- TiRe3S6Te2 (space group P3m1): LDA net magnetic moment μ 0.00 μB/atom
- AcSCl (space group F-43m), -0.5% biaxial strain in the (111) plane: r²SCAN a-axis length 7.050 Å, crystal density 5.585 g/cm3, mean nearest-neighbor separation 3.048 Å, min. Cl–1NN distance 3.049 Å, largest Cl–ligand distance in the first coordination shell 3.062 Å, perpendicular strain ε⊥ along the (111) normal 0.584 %
- ScInN2 (space group R-3m, no. 166), under 6 GPa: HSE06 theoretical smallest direct gap 3.913 eV
- AsSBr (space group P63mc, no. 186): r2SCAN+D3(BJ) V/N 24.0 Å³ per atom
- InAl3P2Sb2 (space group Cm, no. 8): HSEsol+SOC theoretical band gap 1.42 eV
- ZnSnPAs (space group I212121, no. 24): PBEsol hole effective mass (harmonic mean over directions) 0.071 m₀, G_VRH 36.36 GPa, E_Hill 92.33 GPa, ω_max(Γ) of the simulation cell 322.4 1/cm, ν (Hill average) 0.270, longitudinal wave velocity of the polycrystalline aggregate 4.754 km/s
- Ni2Al (space group Cmc21, no. 36), under 5 GPa: PBEsol lowest zone-centre optic mode frequency (negative when imaginary) 84.26 1/cm
- 27R-SiC, -1.5% strain applied along the [1-100] axis: PBEsol lowest zone-centre optic mode frequency (negative when imaginary) 97.30 1/cm
- MnBeGeSiAs4 (space group I-4): HSE03 largest local magnetic moment (spin contribution) 4.418 Bohr magnetons
- Pr2Ti2O5S2 (space group I4/mmm, no. 139): HISS largest local magnetic moment (spin contribution) 1.926 Bohr magnetons
- CaPtAl (space group P-62m, no. 189): rSCAN V/N 19.7 Å³ per atom [lab value: CaPtAl (Pnma): volume 19.82 Å³/atom (293 K, diffraction)]
- ZrPd5As (space group P4/mmm, no. 123): PBEsol bulk modulus 177 GPa
- Cd6TeSe5 (space group Cm, no. 8): PET-OMat-S (machine-learned potential) transverse acoustic velocity vT in polycrystalline form 1.679 km/s, θD from elastic constants 178.8 K
- Rb5NaSOTe (space group P4mm): r2SCAN+D3(BJ)-ATM direction-averaged optical dielectric constant 2.970, n_avg (long-wavelength limit, mean over directions) 1.723
- InAlTe2 (space group Cc, no. 9): PBEsol θD from elastic constants 177.6 K
- MgTe (space group F-43m), -0.8% biaxial strain in the (001) plane: PBEsol theoretical band gap 2.35 eV [lab value: unstrained MgTe (F-43m): band gap 3.5 eV (quoted in the Experimental column of Table 1)]
- TiIr5 (space group Cmmm, no. 65): PBEsol (remark: without LO-TO splitting) highest phonon wavenumber at q = 0 (without LO–TO splitting) 267 1/cm
- KRhSSe (space group R3m, no. 160): N12 average electron effective mass 0.41 m₀
- Mn3HgTe4 (space group P1, no. 1), -3% strain applied along the [010] axis: PBEsol net magnetic moment μ 0.00 μB/atom
- Sr2PtSe (space group P4/mmm, no. 123): HSE06 theoretical smallest direct gap 1.775 eV
- SrPtGe3 (space group I4mm, no. 107), +3.6% uniaxial deformation along [001], cell otherwise fixed: r²SCAN lowest zone-centre optic mode frequency (negative when imaginary) 88.38 1/cm
- SrZn2SiAs (space group I4mm, no. 107): HSE06 lowest zone-centre optic mode frequency (negative when imaginary) 39.46 1/cm
- Ca2Zn3O5 (space group R-3m): r²SCAN average electron effective mass 0.32 m₀
- Li2BeZnSb2 (space group P-4m2, no. 115): PET-OMat-S (machine-learned potential) lowest zone-centre optic mode frequency (negative when imaginary) 46.18 1/cm, isotropic average of the lattice thermal conductivity tensor at 300 K 3.236 W m⁻¹ K⁻¹, phonon thermal conductivity perpendicular to the c-axis at 300 K 3.489 W m⁻¹ K⁻¹, c-axis component of the lattice thermal conductivity tensor at 300 K 2.729 W m⁻¹ K⁻¹, average κL at 300 K (isotopically pure) 3.263 W m⁻¹ K⁻¹